Calculated properties

Task: estimate the r2SCAN result for SrAgBi (P63/mmc).
Answer: volume 30.3 Å³/atom
Measurements on it find a volume of 29.10 Å³/atom (diffraction).

Q: What does Meep, on r²SCAN give for Tb2MgGe3 (Pnma)?
A: The wire-grid extinction ratio at 193 nm is 16.1 dB and the wire-grid transmittance at 193 nm is 30 %.

Task: estimate the HSE06 result for CuCdAlTe3 (Cc).
Answer: volume 30.0 Å³/atom

Q: What does HSE06 give for Hf2(CN2)N2 (P-3m1)?
A: The calculated band gap is 3.53 eV.

Q: What does r2SCAN give for HfRhGe (P-62m)?
A: The density is 12.05 g/cm³, the energy above competing phases is 9 meV/atom, the cohesive energy is 6.18 eV/atom and the states at Fermi level is 0.57 per eV per atom.

Task: estimate the PBEsol result for the Pm3Er (10-10) surface (P6_3/mmc).
Answer: work function 3.18 eV

Q: What does r2SCAN give for Y4Ir7Ge6 (Im-3m)?
A: The magnetic moment is 0.00 μB/atom.

Task: estimate the r2SCAN result for Rb2Cu2SnTe4 (Fmm2).
Answer: density 5.40 g/cm³, energy above competing phases 30 meV/atom and cohesive energy 2.97 eV/atom